Calculated properties

PBE gives Ti$_3$ZrO$_8$ (#8) ((100) plane strained biaxially by +2.4%) (remark: doubtful) a hole conductivity effective mass (directional harmonic mean) of 5.695 m_0.
PBE predicts that MgCd3Zn3O7 (Cm) (-0.8% uniaxial strain along [001]) has a cell volume per atom of 14.1 Å^3/atom.
GFN1-xTB (tight binding) predicts that a two-dimensional structure of W$_2$Se$_3$S (+2% in-plane biaxial strain) has an electron band mass of 0.41 m_0.
PBEsol predicts that CuZnAs (F-43m) (+2% biaxial strain in the (001) plane, other dimensions held) has a density of states within about 0.2 eV of the Fermi energy of 0.127 states/eV per atom, a strain energy of 7.043 meV per atom and an average in-plane stress (tensile positive) of 3.376 GPa.
PBE gives wurtzite AlAs ((10-10) plane strained biaxially by +3.6%) a cell volume per atom of 24.8 Å^3/atom. Experiment gives unstrained AlAs (F-43m) a volume of 22.67 Å³/atom (diffraction).
r²SCAN+D3(BJ) gives ZnSn$_5$O$_6$ (#25) (uniaxial [010] strain of -2%) a cell volume per atom of 17.1 Å^3/atom.
PBEsol predicts that Cd5ZnS6 (R3) (-3% biaxial strain in the (0001) plane, other dimensions held) has a hole conductivity effective mass (directional harmonic mean) of 0.348 m_0 and an average in-plane stress (tensile positive) of -4.780 GPa.
PET-OMat-S (machine-learned potential) predicts that Ta$_4$Si$_3$Ge (#47) has a Hill-averaged shear modulus G$_H$ of 76.55 GPa and a Young's modulus (Voigt–Reuss–Hill average) of 199.4 GPa.